Calculated properties

Crystal  Symmetry  System  experiment  Method  Volume [Å3/atom]
AgAl5Cu4  P4/mmm, No. 123  -  -  PET-OMat-S (machine-learned potential)  14.0
AuMgP  P63/mmc, No. 194  under 8 GPa  -  PET-OMat-S (machine-learned potential)  17.0
AlGaLa4Ru4  C2, No. 5  (100) in-plane biaxial strain of -1.2%  -  HSE06  21.8
cubic perovskite barium bismuth oxide  -  -  BaBiO3 (C2/m): volume 16.35 Å³/atom (diffraction)  OFR2  16.6